In2GaAs3 (P3m1), (11-20) surface, 8.4 Å film
functional: DFT-PBE
CBM depth below vacuum: 3.9 eV

monoclinic ordered SnS1.5Se0.5 (C2/m, no. 12)
functional: r2SCAN+D3(BJ)
volume per atom: 24 Å³/atom

orthorhombic CoRuNi3Si10 (Imm2, no. 44)
functional: PET-OMat-S (machine-learned potential)
K0: 156 GPa

orthorhombic Ti2NbCN2 (Imm2, no. 44), (010) slab, 8.6 Å film
functional: DFT (r2SCAN)
remark: doubtful
density of states N(E) averaged over approximately EF ± 0.2 eV: 0.442 states/eV per atom

tetragonal Al2GaAs3 (I-4m2, no. 119), (100) slab, 6.0 Å film
functional: hybrid DFT (HSE06)
calculated band gap: 0.8 eV

cubic ordered Al0.25Ga0.75Sb (P-43m, no. 215), substitutional Cd on the Ga site (Cd_Ga), 1 in 12
functional: DFT (r2SCAN)
remark: doubtful
substitution energy: 0.6 eV

trigonal Na2PdC2 (P-3m1, no. 164), under -1.2% of biaxial strain in the (0001) plane (on the ordered crystal's own axes)
functional: hybrid DFT (HSE06)
calculated max. energy gap near EF: 1.561 eV
calculated gap between the highest occupied and lowest unoccupied levels: 1.561 eV
experiment: unstrained Na2PdC2 (P-3m1): smallest direct gap = 2.09 eV (powder, diffuse reflectance)

trigonal InGa2AlAs4 (P3m1, no. 156), neutral antisite As on the Ga sublattice (As_Ga) (site 2 of 2), 32-atom cell
functional: DFT-PBEsol
avg. 1NN radial relaxation around the defect (+ outward, − inward): 0.095 angstrom
maximum host-atom displacement: 0.115 angstrom

hexagonal Ru3Ni (P-6m2, no. 187), neutral vacant Ni site (Va_Ni), under +1% of biaxial strain in the (0001) plane, 36-atom cell, Ru-rich
functional: DFT-PBE
E_f: 2.0 eV

B2 W0.5Mo0.5, (110) slab, 13.3 Å film
functional: DFT-PBEsol
vacuum work function: 4.8 eV

rock-salt HfN (Fm-3m, no. 225), (001) slab, 9.1 Å film
functional: DFT-PBE
vacuum work function: 2.3 eV
experiment: HfN (Fm-3m): work function = 3.7 eV

In2SbI, substitutional Se on the I site (Se_I) in a sheet, 25% Se
functional: DFT (r2SCAN)
thickness t measured between outermost atomic centres: 5.702 angstrom
mean dopant-site bond length (CN = 3): 2.727 angstrom
change in the in-plane area per atom: -7.320 %

hexagonal ordered TiSe0.5S0.5 (P-6m2, no. 187)
functional: DFT-PBEsol
volume per atom: 15 Å³/atom

rhombohedral AuBiAsBr (R3m, no. 160), 2D sheet, 1 layer
functional: PBE+D3(BJ)
density of states N(E) averaged over approximately EF ± 0.2 eV: 0.140 states/eV per atom

monoclinic PdNiSi2 (P2_1/m, no. 11)
functional: DFT-PBEsol
shortest interatomic distance: 2.268 angstrom

RuTe2, (010) film, about 13 Å thick
functional: DFT-PBE
vacuum work function: 4.6 eV

orthorhombic LaBi2 (Cmce, no. 64)
functional: DFT-PBEsol
remark: doubtful
density of states N(E) averaged over approximately EF ± 0.4 eV: 0.463 states/eV per atom

L10 PdAu (P4/mmm), (110) surface, 6.0 Å film
functional: DFT-PBEsol
⟨dNN⟩: 2.790 angstrom
separation of the film's two opposite outermost atomic planes: 4.005 angstrom
shortest interatomic distance: 2.779 angstrom

guanajuatite (Bi2Se3)
functional: PBE+D4
remark: doubtful: it includes the strain energy of another functional's geometry
ΔHf: -0.4 eV atom⁻¹
experiment: Bi2Se3 (R-3m): formation enthalpy = -145.5 kJ/mol (298.15 K, selected average of experimental determinations)

YCI (C2/m), sheet, 1 layer
functional: DFT (LDA)
density of states N(E) averaged over approximately EF ± 0.2 eV: 0.278 states/eV per atom

orthorhombic Ga2S2Se (Imm2, no. 44)
functional: PET-MAD-S 1.6 (machine-learned potential)
volume per atom: 23 Å³/atom

rhombohedral Rh3Pb2Se2 (R-3m, no. 166), neutral vacant Pb site (Va_Pb) (6-fold site), 28-atom cell
functional: DFT-PBEsol
remark: doubtful: the average over energy may be far from the value at the Fermi level itself, and can even change the other way
density of states N(E) averaged over approximately EF ± 0.4 eV: 0.435 states/eV per atom

NaCl-type CaSe
functional: PBE0@PBE
calculated minimum direct energy gap: 4.884 eV
experiment: smallest direct gap = 4.9 eV (NaCl type, single crystal, 2 K, direct gap at X point)

orthorhombic CsYCdSe3 (Cmcm, no. 63)
functional: DFT-PBEsol
calculated max. energy gap near EF: 2.075 eV
calculated gap between the highest occupied and lowest unoccupied levels: 2.075 eV
experiment: optical gap = 2.54 eV (for light along the 11.1 Å axis, at an unstated temperature, by optical absorption, on a single crystal)

Ti2SiGe (P-6m2)
functional: optB88-vdW
density of states N(E) averaged over approximately EF ± 0.4 eV: 0.540 states/eV per atom

orthorhombic ordered Hf0.5Zr0.5O2 (Pmmn, no. 59)
functional: HSE06@PBE
calculated minimum direct energy gap: 6.255 eV

hexagonal Cr2SbTe (P-6m2, no. 187)
functional: DFT (r2SCAN)
density of states N(E) averaged over approximately EF ± 0.2 eV: 0.328 states/eV per atom
mean Fermi velocity ⟨vF⟩: 4.806 10⁵ m/s
spin polarization near EF: 44.21 %
maximum spin magnetic moment on a single atom: 3.537 μ_B

tetragonal Na5SrCaP3 (I-4m2, no. 119), (100) slab, 7.4 Å film
functional: rSCAN
remark: doubtful: the cell's symmetry or starting geometry may have kept it from a lower structure
vacuum work function: 2.8 eV

rhombohedral ScInGa2O6 (R3, no. 146), substitutional Cd on the Ga site (Cd_Ga) (site 1 of 2), 1 in 8
functional: DFT-PBEsol
net spin magnetisation per cell: 0.999 μ_B
maximum spin magnetic moment on a single atom: 0.098 μ_B

monoclinic RuRh (C2/m, no. 12)
functional: DFT-PBE
lattice parameter a: 8.963 angstrom
b: 2.694 angstrom
c: 4.686 angstrom
density: 12.15 g/cm³
⟨dNN⟩: 2.675 angstrom
angle between the a and c axes of the conventional cell: 99.85 deg

NiTiCl6 (R3)
functional: DFT (LDA)
remark: doubtful
hole effective mass (harmonic mean over directions): 3.191 m0

Y6O8Cl (P1), far pair
functional: DFT (r2SCAN)
pair binding energy (negative = bound): 0.596 eV